Simulation summary

beta-Ga2Se3 (space group Cc, monoclinic), with r2SCAN cell and atomic positions / G₀W₀@r2SCAN / calculated direct gap E_g^dir: 2.45 eV [experimental value: band gap 1.98 eV (β, 300 K, electrical)]
alpha-NaSbS2 / HSE06+D3 / calculated direct gap E_g^dir: 1.19 eV [experimental value: NaSbS2 (alloy, Fm-3m): smallest direct gap 2.0 eV (film, optical absorption)]
calcium aluminum oxide Ca12Al14O33 (space group I-4, tetragonal), with r2SCAN cell and atomic positions / PBE0 / calculated direct gap E_g^dir: 3.91 eV [experimental value: Ca12Al14O33 (C12A7 cage structure, I-43d): optical gap 5.0 eV (approximate value)]
orthorhombic InLiS2, with r2SCAN cell and atomic positions / DD-RSH-CAM with spin-orbit coupling / calculated direct gap E_g^dir: 4.09 eV [experimental value: band gap 3.56 eV (298 K)]
Ag2RbSbS4 (space group P3_221, trigonal) / r2SCAN+rVV10, corrected for spin-orbit coupling / calculated direct gap E_g^dir: 1.14 eV
Sn2P2S6 (space group Pc) / rVV10 / calculated direct gap E_g^dir: 1.95 eV
NiSO4 (space group Cmcm) / r2SCAN0 / calculated direct gap E_g^dir: 7.18 eV
K3B6O10Cl (space group R3m, rhombohedral), with r2SCAN cell and atomic positions / G₀W₀@HSE06 / calculated direct gap E_g^dir: 9.23 eV
Li4GeS4 (space group Pnma), on the r2SCAN structure / an optimally tuned hybrid with spin-orbit coupling / calculated direct gap E_g^dir: 4.71 eV [experimental value: band gap 4.13 eV (orthorhombic)]
green phase CuSm2BaO5 / r2SCAN+D3 (remark: 4f levels left out) / calculated direct gap E_g^dir: 1.65 eV
inverse spinel TiFe2O4 (space group Imma, orthorhombic) / B3LYP / calculated direct gap E_g^dir: 1.75 eV [experimental value: TiFe2O4 (Fd-3m): band gap 2.2 eV]
orthorhombic SiP (space group Cmc21) / HSE06+D3 / calculated direct gap E_g^dir: 1.71 eV [experimental value: band gap 1.71 eV]
AgPdI3O9 (space group P-1, triclinic) / B3LYP (remark: it relaxed far from the starting structure) / calculated direct gap E_g^dir: 3.63 eV
t-Te, geometry: r2SCAN-rVV10 / DD-RSH-CAM / calculated direct gap E_g^dir: 0.44 eV [experimental value: band gap 0.33 eV (0 K)]
Pb3Bi(PO4)3 (space group Cc) / PBE0 / calculated direct gap E_g^dir: 5.88 eV
double perovskite BiNaCs2Cl6 / PBE0 / calculated direct gap E_g^dir: 5.55 eV
chalcopyrite AgAlS2 (space group I-42d), on the r2SCAN structure / PBE0 / calculated direct gap E_g^dir: 3.85 eV [experimental value: band gap 3.13 eV (chalcopyrite)]
orthorhombic Ba2SiO4 (space group Pnma, orthorhombic), with r2SCAN cell and atomic positions / QSGW / calculated direct gap E_g^dir: 8.99 eV
BiTeI (space group P3m1, trigonal), geometry: r2SCAN-rVV10 / CAM-B3LYP / calculated direct gap E_g^dir: 3.84 eV [experimental value: BiTeI (P-3m1): band gap 0.38 eV]
diaspore (AlO2H) (space group Pnma, orthorhombic) / r2SCAN / calculated direct gap E_g^dir: 6.58 eV
Tl2SnS3 (space group C2/m) / r2SCAN0 / calculated direct gap E_g^dir: 2.56 eV [experimental value: band gap 1.44 eV (monoclinic)]
cesium magnesium tin selenide Cs2MgSn3Se8 (space group P2_12_12_1, orthorhombic) / HSE06 (remark: it relaxed far from the starting structure) / calculated direct gap E_g^dir: 2.49 eV [experimental value: band gap 1.92 eV (orthorhombic)]
lead iron oxide PbFe12O19 (space group P6_3/mmc, hexagonal) / PBE0 / calculated direct gap E_g^dir: 3.89 eV
RbAuI3 (space group C2/m), on the r2SCAN+rVV10 structure / CAM-B3LYP / calculated direct gap E_g^dir: 2.98 eV